Calculated properties

In the lab, TaO2 (P42/mnm) shows a band gap of 0.3 eV (film, spectroscopic ellipsometry). Within HSE06, rutile TaO$_2$ (P4$_2$/mnm) is found to have a calculated E$_{gap}$ of 0.00 eV.

Ti4MoWNi2 (P4/mmm) was studied in r²SCAN, where its calculated E$_{gap}$ equals 0.00 eV.

Within r2SCAN+rVV10, orthorhombic Nb$_2$Si$_2$CGe$_3$ (Cmm2) is found to have a calculated E$_{gap}$ of 0.00 eV.

μ-Nb6Co7 (R-3m) was studied in HSE06, where its calculated E$_{gap}$ equals 0.00 eV.

Within HSE06, orthorhombic PbCd$_2$HgSe$_4$ (Aem2) is found to have a calculated E$_{gap}$ of 1.47 eV.

orthorhombic CaMn$_2$N$_3$ (Cmcm) was studied in TM, where its calculated E$_{gap}$ equals 0.00 eV.

rock-salt TiC (Fm-3m) (-0.5% uniaxial strain along [110]) was studied in TM, where its calculated E$_{gap}$ equals 0.00 eV.

Within r²SCAN, monoclinic InGaAl4Sb4P2 (Cm) is found to have a calculated E$_{gap}$ of 0.40 eV.

trigonal Sc$_6$C (P$\bar{3}$1m) was studied in HSE12s, where its calculated E$_{gap}$ equals 0.00 eV.

In2S2Te (R3m) (-0.75% uniaxial strain along [0001]) was studied in HSE06+D3(BJ), where its calculated E$_{gap}$ equals 0.00 eV.

monoclinic Mg$_2$PbZnS$_4$ (Pm) was studied in GGA-PBEsol, where its calculated E$_{gap}$ equals 1.04 eV.

rhombohedral Pb$_2$Y$_2$ZnW$_2$O$_{12}$ (R$\bar{3}$) (ε$_{biax}$ = +0.5% in the (0001) plane) was studied in r²SCAN, where its calculated E$_{gap}$ equals 2.91 eV.